Computed values

When bismuth antimonide (space group R3m) (+1.5% biaxial strain in the (11-20) plane) is calculated with PBEsol, the volume is 32.9 A^3/atom.
We ran TASK on SrCN2 (space group R-3m) (on the lattice of CaCN2) and found that its orientationally averaged effective hole mass (harmonic average) is 0.864 m_0.
When Li2ThN2 (space group P-3) (at 9 GPa) is calculated with PBEsol (remark: without LO-TO splitting), the highest optical phonon frequency at Γ is 616 cm⁻¹.
In the lab, LaTiO3 (orthorhombically distorted perovskite, Pnma) shows an ordered moment of 0.46 μB (for Ti, neutron scattering). When lanthanum titanium trioxide (space group P3m1) is calculated with RPBE, the N(E) within ~0.2 eV of EF is 0.456 states/eV per atom, the spin polarization ratio near the Fermi energy is 99.28 % and the highest spin moment of any atom is 0.787 Bohr magnetons.
When intermetallic CoAuAg2 (space group Pmm2) (spins ferromagnetic) is calculated with LDA (remark: doubtful: it includes the strain energy of another functional's geometry), the enthalpy of formation is 0.29 eV per atom.
We ran HSE06@PBE on MgGaAlO4 (magnesium gallium aluminum oxide) (space group Imma) (+1.5% biaxial strain in the (001) plane) and found that its calculated band gap is 5.52 eV.
We ran r²SCAN on barium carbonate (space group R3m) and found that its lowest Γ-point phonon frequency excluding acoustic modes (imaginary reported as negative) is 154.4 cm⁻¹.
We ran MACE-MPA-0 (machine-learned potential) on Sn2Pb3Ge5 (tin lead germanide) (space group I-4m2) and found that its Hill shear modulus is 13.69 GPa, its Young's modulus (Voigt–Reuss–Hill average) is 36.38 GPa, its stiffness matrix element C11 is 57.50 GPa, its stiffness matrix element C12 is 19.66 GPa, its stiffness matrix element C13 is 29.20 GPa and its stiffness matrix element C33 is 47.48 GPa.
When Sr2HfTiO6 (strontium hafnium titanium oxide) (space group Amm2) is calculated with PET-MAD-S 1.6 (machine-learned potential), the volume is 13.1 A^3/atom.
We ran SevenNet-l3i5 (machine-learned potential) on ordered Hg0.5Zn0.5O (space group P3m1) and found that its volume is 15.2 A^3/atom.
When Mn6Cu2CO (space group P4/mmm) is calculated with PBE, the volume is 12.1 A^3/atom.
We ran PBE on InBeP (indium beryllium phosphide) (space group P4/nmm) (on the lattice of LiBeP) and found that its average distance from each atom to its closest neighbor is 2.306 Å and its mean distance d_avg of the 9 nearest atoms from the In site is 2.804 Å.
When ordered In0.625Ga0.375Se (space group C2) is calculated with PBE, the calculated lowest direct bandgap is 0.671 eV.
When Mg2GaAl3O8 (magnesium gallium aluminum oxide) (space group C2/m) (-1.6% biaxial strain in the (100) plane) is calculated with LDA (remark: doubtful), the orientationally averaged effective hole mass (harmonic average) is 1.672 m_0.
We ran SevenNet-l3i5 (machine-learned potential) on ordered Sn0.75Si0.25O2 (space group P2/m) and found that its enthalpy of formation is -1.79 eV per atom.
We ran PBE+D4 on GaAl2As3 (space group P3m1) and found that its B0 is 72 GPa.
When Pb2SrInO6 (lead strontium indium oxide) (space group Fm-3m) is calculated with revPBE, the volume is 17.7 A^3/atom.
When spinel iron orthogermanate is calculated with PBEsol, the enthalpy of formation is -1.32 eV per atom.
When ordered Cd0.75Hg0.25Te (space group P-43m) (at 4 GPa) is calculated with LDA, the volume is 30.9 A^3/atom.
We ran SevenNet-0 (machine-learned potential) on β-NaFeO2-type zinc germanium nitride (-1.2% biaxial strain in the (010) plane) and found that its energy difference ΔE with respect to the unstrained lattice is 3.108 meV/atom and its ⟨σ∥⟩ (tension positive) is -3.536 GPa.
We ran TPSS on TaTi3Si4 (tantalum titanium silicide) (space group Pmmm) and found that its N(E) within ~0.2 eV of EF is 0.588 states/eV per atom.
When PbGeZrTiO6 (space group Pmm2) is calculated with PBEsol, the volume is 13.4 A^3/atom.
Measurements on ZnSe (F-43m) find a band gap of 2.58 eV (298 K). When cubic zinc selenide is calculated with r²SCAN, the calculated band gap is 1.87 eV.
When Li2CaSi (lithium calcium silicide) (space group P4/mmm) (P4/mmm order with 33% unlike pairs) is calculated with MACE-MPA-0 (machine-learned potential), the relative energy E_rel (reference: Fm-3m ordering) is 310.3 meV/atom.